First-principles data

dolomite (calcium magnesium carbonate) by LAK, Reuss's bound, as under hydrostatic pressure -> B0 100 GPa [expt.: bulk modulus 94.9 GPa (dolomite, single crystal, 298 K, adiabatic)]
Gd5Si3 (space group P6_3/mcm, No. 193) by r2SCANh -> atomic volume 25.6 Å³ per atom [expt.: volume 25.19 Å³/atom (diffraction)]
hcp yttrium (space group P6_3/mmc, No. 194) by r²SCAN -> longitudinal sound velocity 4.26 km/s, S-wave velocity VS 2.55 km/s, Debye temperature 260 K [expt.: longitudinal speed of sound 4280 m/s (α), transverse speed of sound 2.52 km/s, Debye temperature 214 K (approximate value)]
Bi2I4O13 (space group P212121) by rev-vdW-DF2 -> calculated Eg 2.84 eV